Computed values

Crystal, Space group, System, Theory, Remark, Highest zone-center phonon frequency [cm⁻¹], measured
ordered Sn0.5Ge0.5, "P6_3mc, #186", -, GFN1-xTB (tight binding), without LO-TO splitting, 236, -
ZnMgSSe, "P3m1, #156", +2% biaxial strain in the (0001) plane, PBE, without LO-TO splitting, 325, -
ordered Hf0.5Ti0.5N, "P4/mmm, #123", +2% biaxial strain in the (001) plane, PET-OMAD-S (machine-learned potential), without LO-TO splitting, 587, -
ordered Ge1.5Si1.5N4, "C2, #5", -, SevenNet-0 (machine-learned potential), without LO-TO splitting, 895, -
TlCsF3, "Pm-3m, #221", -, SevenNet-0 (machine-learned potential), without LO-TO splitting, 230, -
tin(II) sulfide (SnS), -, "sheet, on the lattice of SnSe", PET-OMat-S (machine-learned potential), without LO-TO splitting, 301, -
Zn2CdMgTe4, "Pm, #6", -, PBEsol, without LO-TO splitting, 266, -
CdCl2-type cobalt(II) chloride, -, +0.8% uniaxial strain along [11-20], vdW-DF-C09, without LO-TO splitting, 274, -
tetragonal hafnia, -, -, BLYP, without LO-TO splitting, 645, HfO2 (P21/c): highest zone-centre phonon = 773 cm⁻¹ (Raman scattering)
perovskite lanthanum scandate, -, -, r2SCAN, without LO-TO splitting, 669, -
SnZrHf2O8, "Pmm2, #25", -, MACE-MPA-0 (machine-learned potential), without LO-TO splitting, 695, -
2H-aluminium phosphide, -, -, PET-MAD-S 1.6 (machine-learned potential), without LO-TO splitting, 436, -
paraelectric hexagonal GaYO3, -, -, MACE-MPA-0 (machine-learned potential), without LO-TO splitting, 707, -
GaAlPSb, Pmm2, -, LDA, without LO-TO splitting, 406, -
CdSc2SnO6, P-6m2, -, SevenNet-l3i5 (machine-learned potential), without LO-TO splitting, 666, -
ordered Mg0.5Zn0.5O, "R-3m, #166", -1.6% biaxial strain in the (0001) plane, PBE, without LO-TO splitting, 536, -
CoMoGe, "P-62m, #189", -, PET-OMat-S (machine-learned potential), without LO-TO splitting, 297, -
dicesium trisulfide (Cs2S3), "Cmc2_1, #36", -2% biaxial strain in the (010) plane, PBEsol, without LO-TO splitting, 459, -
Nb2CaSe6, "P4_2/mnm, #136", -, SevenNet-0 (machine-learned potential), without LO-TO splitting, 241, -
TaBiPb2O6, "P4/mmm, #123", -, SevenNet-0 (machine-learned potential), without LO-TO splitting, 762, -
CuCo2Ru, "C2/m, #12", -, SevenNet-0 (machine-learned potential), not the ground state; without LO-TO splitting, 248, -
PbSi5C6, "P31m, #157", -, r2SCAN, without LO-TO splitting, 895, -
tetragonal PTO, "P4mm, #99", +3% biaxial strain in the (001) plane, PBEsol, doubtful; without LO-TO splitting, 597, "unstrained PbTiO3 (tetragonal perovskite, P4mm): highest zone-centre phonon = 626.8 cm⁻¹ (ceramic, 300 K, unpolarised Raman)"
cubic SrTiO3, Pm-3m, -1.6% uniaxial strain along [111], PBE+U, without LO-TO splitting, 547, "unstrained SrTiO3 (cubic perovskite, Pm-3m): highest zone-centre phonon = 546.1 cm⁻¹ (single crystal, 300 K, FTIR reflectivity)"
Ca2AuAs, Fm-3m, -3% biaxial strain in the (110) plane, PBEsol, without LO-TO splitting, 215, -
zirconium(IV) sulfide (ZrS2), "P-3m1, #164", -, LDA, without LO-TO splitting, 331, "highest zone-centre phonon = 332.7 cm⁻¹ (1T trigonal (phase I), powder, Raman scattering)"
δ-tungsten mononitride, -, +2.4% uniaxial strain along [1-100], PET-MAD-S 1.6 (machine-learned potential), without LO-TO splitting, 446, -
AlFeO3, "R32, #155", at 6 GPa, rigid-ion Morse (force field), without LO-TO splitting, 915, -
tricobalt tellurate (Co3TeO6), "R-3, #148", -, CHGNet 0.3.0 (machine-learned potential), doubtful: it relaxed to a cell whose proportions differ from the given one's by over 8%; without LO-TO splitting, 558, -
rutile magnesium fluoride, -, -1.5% uniaxial strain along [100], WC, without LO-TO splitting, 506, "unstrained MgF2 (rutile, P42/mnm): highest zone-centre phonon = 511.2 cm⁻¹ (single crystal, 300 K, Raman spectroscopy)"
MoZrN2, "P-6m2, #187", -, PET-OMat-S (machine-learned potential), without LO-TO splitting, 579, -
ordered ZnS0.5Te0.5, "R3m, #160", -, PET-OMat-S (machine-learned potential), without LO-TO splitting, 276, -